Computed values

Within SOGGA11, Ni3Ga (space group I4/mmm) (-0.75% uniaxial strain along [110]) is found to have an average volume per atom of 12.3 Å3/atom.

Within PET-OMAD-S (machine-learned potential), tetragonal Ti₂RuSi₂ (titanium ruthenium silicide) (space group P4/mbm, No. 127) is found to have an average volume per atom of 14.2 Å3/atom.

Within GGA-PBEsol, chalcopyrite zinc tin diarsenide (space group I-42d, No. 122) (biaxial ε∥ = -1.5%, (001) plane) is found to have an average volume per atom of 24.6 Å3/atom. Experiment gives unstrained ZnSnAs2 (I-42d) a volume of 25.04 Å³/atom (diffraction).

Within r2SCAN+D3(BJ), Ti3PtS8 (space group R-3m) is found to have an average volume per atom of 19.5 Å3/atom.

orthorhombic Hf₃NbO₈ (hafnium niobium oxide) (space group Cmmm, No. 65) (+2% axial strain in the [001] direction) was studied in GGA-PBEsol, where its average volume per atom equals 10.6 Å3/atom.

Within r2SCAN+D3(BJ), orthorhombic CaMgTi₄O₁₀ (calcium magnesium titanium oxide) (space group Amm2, No. 38) (-0.5% axial strain in the [001] direction) is found to have an average volume per atom of 13.7 Å3/atom.

Within LDA, monoclinic Mg₃CdHgSeTe₄ (space group Cm, No. 8) is found to have an average volume per atom of 32.0 Å3/atom.

orthorhombic NbTiSe₄ (niobium titanium selenide) (space group Cmmm, No. 65) was studied in OFR2, where its average volume per atom equals 22.6 Å3/atom.